Computed values

| formula | space group | case | measured | method | remark | result |
|---|---|---|---|---|---|---|
| Mn2AlGe | #107 | - | - | DFT-r2SCAN | doubtful: the cells may be in different spin or electronic states, so their differences needn't come from the stated change | density of states within about 0.2 eV of the Fermi energy 0.588 states/eV per atom; mean Fermi speed 2.093 10⁵ m/s |
| Sc2Co | #140 | - | formation enthalpy = -80.2 kJ/mol (give or take 0.02, by direct synthesis calorimetry) | DFT-HSE06 | - | formation enthalpy -0.06 eV atom⁻¹ |
| Ba2MgSeO6 | #225 | - | - | DFT-r2SCAN | - | formation enthalpy -2.24 eV atom⁻¹ |
| zinc tin phosphide | #115 | at 8 GPa | - | DFT-r2SCAN | - | volume 20.6 Å³/atom |
| Si2GeSn | P3m1 | - | - | DFT-HSE06 | doubtful | calculated band gap Eg 0.27 eV |
| CsRbIn2O4 | I-4 | - | - | DFT-r2SCAN | - | harmonic average of the effective mass of holes over crystal directions 2.255 m_0; highest zone-center phonon frequency of the computed cell 675.1 cm^-1 |
| Hf2ZrS2Se4 | C2/m | -2% biaxial strain in the (001) plane | - | rev-vdW-DF2 | - | volume 23.7 Å³/atom |
| AuMg2GaO4 | I-42m | on the lattice of AgMg2GaO4 | - | DFT-HSE06 | - | avg. NN distance rNN 1.943 Å; mean Au-site bond distance (CN = 4) 2.324 Å |